DFT results

When NaYbP2S6 [P-1] is calculated with RPBE, the spin moment of Yb is 0.50 μB.
We ran LDA on O4PYb [I41/amd] and found that its spin moment of Yb is 0.83 μB.
When NaYbS2 [R-3m] is calculated with BEEF-vdW, the spin moment of Yb is 0.48 μB.
When KYbSiS4 [P21] is calculated with GGA-PBEsol, the spin moment of Yb is 0.56 μB.
When O7Ti2Yb2 [Fd-3m] is calculated with GGA-PBEsol, the spin moment of Yb is 0.78 μB. In experiments on it, the ordered moment is 0.95 μB (for Yb, at 0.06 K, by neutron diffraction, on a powder).
We ran BEEF-vdW on Yb2CdS4 [Fd-3m] and found that its spin moment of Yb is 0.45 μB.
When KYbW2O8 [C2/c] is calculated with rVV10, the spin moment of Yb is 0.88 μB.
When YbAs [Fm-3m] is calculated with BLYP, the spin moment of Yb is 0.00 μB. When it is measured, the ordered moment is 0.85 μB (for Yb).